Simulation summary

crystal & space group & case & method & remark & result & lab value \\
\hline
S$_6$Sn$_2$V & P$\bar{3}$m1, no. 164 & +1.5% uniaxial strain along [0001] & LDA & - & DOS near E$_F$ (about ±0.2 eV) 0.303 states/eV per atom; spin polarisation near the Fermi level 87.37 %; largest local magnetic moment (spin contribution) 1.061 μB & - \\
F$_3$LiMg & Pm$\bar{3}$m, no. 221 & - & SevenNet-l3i5 (machine-learned potential) & - & heat of formation -3.14 eV atom⁻¹ & - \\
Hf$_2$S$_6$Sn & - & two-dimensional structure & WC & - & conduction band minimum below the vacuum level 5.48 eV & - \\
ordered AgGaS$_{0.5}$Se$_{1.5}$ & P3m1, no. 156 & - & PBEsol+D3(BJ) & - & computed bandgap 0.00 eV & - \\
Ag$_5$CuSn$_2$ & Pmm2, no. 25 & -0.5% uniaxial strain along [010] & PW91 & - & computed bandgap 0.00 eV & - \\
AlO$_3$Y & R$\bar{3}$c, no. 167 & - & PBE & - & heat of formation -3.28 eV atom⁻¹ & AlO3Y (perovskite, Pnma): formation enthalpy = -1813.4 kJ/mol (298 K) \\
CIn$_2$O & P3m1, no. 156 & - & PBE & - & volume per atom 17.3 Å^3/atom & - \\
C$_2$Na$_2$Pd & P$\bar{3}$m1, no. 164 & - & HSE06 & - & computed bandgap 1.53 eV & smallest direct gap = 2.09 eV (powder, diffuse reflectance) \\
ordered Na$_{0.5}$Li$_{0.5}$Cl & P4/mmm, no. 123 & - & TPSS & - & volume per atom 20.2 Å^3/atom & - \\
CdPbSSe & R3m, no. 160 & at 4 GPa & r2SCAN+D3(BJ) & - & conduction-band effective mass 0.22 mₑ & - \\
AgF$_3$In$_2$ & P$\bar{3}$m1, no. 164 & - & PBEsol & - & conduction-band effective mass 0.30 mₑ & - \\
GeO$_6$SiSn & P2, no. 3 & - & WC & - & computed bandgap 2.61 eV & - \\
ordered In$_{0.2}$Ga$_{0.4}$Al$_{0.4}$Sb & Cm, no. 8 & - & PET-OMAD-S (machine-learned potential) & - & frequency of the lowest Γ-point optical mode (negative values denote imaginary frequencies) 40.53 1/cm & - \\
Cr₂AsBr₂I & Pmm2 & cell parameters taken from Cr₂PBr₂I & LDA & - & magnetic moment per atom 1.00 μB per atom & - \\
HfO$_9$Sr$_3$Ti$_2$ & P4/mmm, no. 123 & -2.4% uniaxial strain along [001] & PBEsol & - & conduction-band effective mass 0.61 mₑ & - \\
ordered Ga$_{1.5}$Al$_{0.5}$O$_3$ & R3, no. 146 & - & GFN1-xTB (tight binding) & - & volume per atom 10.3 Å^3/atom & - \\
GePb$_3$Sn$_2$ & Imm2, no. 44 & +3% biaxial strain in the (010) plane & r2SCAN & - & DOS near E$_F$ (about ±0.2 eV) 0.190 states/eV per atom; mean in-plane stress σ$_∥$ (positive = tensile) 2.034 GPa & - \\
ordered HgS$_{0.6}$Se$_{0.2}$Te$_{0.2}$ & Imm2, no. 44 & - & rev-vdW-DF2 & doubtful: it includes the strain energy of another functional's geometry & heat of formation -0.16 eV atom⁻¹ & - \\
O$_2$SSc$_2$ & I4/mmm, no. 139 & - & MACE-MPA-0 (machine-learned potential) & - & volume per atom 14.0 Å^3/atom & O2SSc2 (P63/mmc): volume = 13.43 Å³/atom (diffraction) \\
PtS$_2$Se$_2$Sn & P3m1, no. 156 & +2.25% shear strain between [11-20] and [0001] & rev-vdW-DF2 & - & strain-induced change in total energy 0.504 meV per atom; τ 0.314 GPa & - \\
ordered Al$_{1.5}$Ga$_{1.5}$As$_2$Bi & Cm, no. 8 & - & PET-OMAD-S+D3(BJ) (machine-learned potential) & - & volume per atom 24.6 Å^3/atom & - \\
CdNd & Pm$\bar{3}$m, no. 221 & -1% biaxial strain in the (110) plane & PBEsol & - & mass per unit volume 7.847 g cm⁻³; mean nearest-neighbour (NN) spacing 3.262 angstrom; shortest bond length from Cd to its first coordination sphere 3.262 angstrom; maximum first-shell Cd–neighbour separation r$_{max}$ 3.297 angstrom; out-of-plane strain normal to (110) 0.575 % & - \\
Ag$_2$MgO$_4$Si & I$\bar{4}$, no. 82 & - & PBEsol & - & volume per atom 12.8 Å^3/atom & - \\
BiSbO4 & Cmmm & +0.8% uniaxial strain along [010] & GW (G0W0 from PBE) & - & computed bandgap 1.73 eV & - \\
AlCdInO$_4$ & R3m, no. 160 & - & PBEsol+U & - & computed bandgap 1.00 eV & - \\
WC-type NNb & - & - & AM05 & - & DOS near E$_F$ (about ±0.2 eV) 0.119 states/eV per atom & - \\
WPtSi & Cmcm & - & PBE & - & volume per atom 15.1 Å^3/atom & - \\
InAlN2 & P3m1 & - & PBEsol & doubtful & direction-averaged optical dielectric constant 6.358 & - \\
β-As$_2$Mg$_3$ & P$\bar{3}$m1, no. 164 & +1% biaxial strain in the (10-10) plane & revTPSS & - & direction-averaged hole mass m$_h$ (harmonic mean) 0.195 mₑ; strain-induced change in total energy 1.129 meV per atom; mean in-plane stress σ$_∥$ (positive = tensile) 0.846 GPa & - \\
IrSi & P213 & - & CHGNet 0.3.0 (machine-learned potential) & - & volume per atom 13.6 Å^3/atom & IrSi (Pnma): volume = 13.99 Å³/atom (diffraction) \\
Si2N2O & Cmc21 & - & PBEsol & without LO-TO splitting & top zone-centre optical mode 1053 1/cm & - \\
PdPtSi$_2$ & P2$_1$/m, no. 11 & -3% biaxial strain in the (010) plane & PBEsol & - & DOS near E$_F$ (about ±0.2 eV) 0.208 states/eV per atom; strain-induced change in total energy 19.27 meV per atom; mean in-plane stress σ$_∥$ (positive = tensile) -7.438 GPa & - \\